Simulation summary

rutile (O₂Ti), +0.75% isotropic strain within the (001) plane by PBEsol -> lattice constant a 4.633 angstrom, c-axis lattice parameter 2.933 angstrom, ρ_calc 4.214 g/cm³, average distance from each atom to its closest neighbor 1.946 angstrom, shortest bond length from O to its first coordination sphere 1.946 angstrom, maximum distance from O to its first-shell neighbors 1.996 angstrom [experimental value: unstrained O2Ti (P42/mnm): a = 4.59, c = 2.96 Å (powder, X-ray diffraction); unstrained O2Ti (rutile, P42/mnm): density 4.25 g/cm³ (synthetic)]
AlBa₂PSe₆ (P4/mmm) by PBE -> ρ_calc 5.170 g/cm³, average distance from each atom to its closest neighbor 2.721 angstrom, lattice constant a 5.035 angstrom, c-axis lattice parameter 10.22 angstrom, mean distance d_avg of the 6 nearest atoms from the P site 2.512 angstrom
layered LiMoO₂ (R3̄m) by RPBE+SOC -> mean density of states in a window of roughly ±0.2 eV centred on EF 0.250 states/eV per atom, average electron speed at the Fermi level 6.616 10⁵ m/s
Pb2HgSe3 (P-3m1) by PBE (remark: doubtful: the cell is unstable against strain in DFT) -> C11 55.64 GPa, C12 55.46 GPa, C13 38.36 GPa, C33 68.09 GPa, C44 -10.01 GPa
As₃Co₆MgP (P6̄m2) by PBE -> volume 12.5 Å³ per atom
OPb₆Te₅ (C2/m), +2.4% isotropic strain within the (001) plane by GFN1-xTB (tight binding) (remark: doubtful: it relaxed to a cell whose proportions differ from the given one's by over 8%) -> elastic strain energy 16.70 meV/atom, average in-plane normal stress (+ tensile, − compressive) 4.055 GPa
scheelite GeHfO₄ by PBEsol -> lowest zone-centre optic mode frequency (negative when imaginary) 139.9 cm^-1
GaLi₂ (P6₃/mmc) by LDA -> mean density of states in a window of roughly ±0.2 eV centred on EF 0.347 states/eV per atom
Al4PSbAs2 (I-4), +2.4% biaxial strain in the (001) plane by GW (G0W0@PBE) -> calculated band gap 1.54 eV
CN₂VW₂ (P3m1), lattice parameters set to NbW₂CN₂ values by PBE -> mean density of states in a window of roughly ±0.2 eV centred on EF 0.384 states/eV per atom
CoPdSe₂ (R3̄m), +1.2% isotropic strain within the (0001) plane by PBEsol -> mean density of states in a window of roughly ±0.2 eV centred on EF 0.900 states/eV per atom, average electron speed at the Fermi level 2.368 10⁵ m/s, elastic strain energy 1.754 meV/atom, average in-plane normal stress (+ tensile, − compressive) 1.179 GPa
cubic ZrO2 (Fm-3m), at 3 GPa by LDA -> volume 10.5 Å³ per atom [experimental value: ZrO2 (Fm-3m) at ambient pressure: volume 10.99 Å³/atom (diffraction)]
cubic double perovskite Ba₂BiO₆Ta, under uniaxial strain of -2% in the [001] direction by PBE -> calculated direct gap Eg,dir 2.628 eV [experimental value: Ba2BiO6Ta (R-3): band gap 3.2 eV (film, 40 nm, optical absorption)]
BaO₆PbRu₂ (P4/mmm) by MACE-MPA-0 (machine-learned potential) (remark: without LO-TO splitting) -> highest phonon wavenumber at q = 0 (without LO–TO splitting) 591 cm^-1
ordered Mg₀.₅Cd₀.₂₅Zn₀.₂₅O (C2) by PBE+D3(BJ) (remark: doubtful: it includes the strain energy of another functional's geometry) -> configurational energy (R3̄m ordering taken as zero) 14.43 meV/atom
SrBaTi2O6 (P4/mmm), -1% biaxial strain in the (001) plane by r2SCAN+D3(BJ) -> effective mass of electrons 0.61 m_e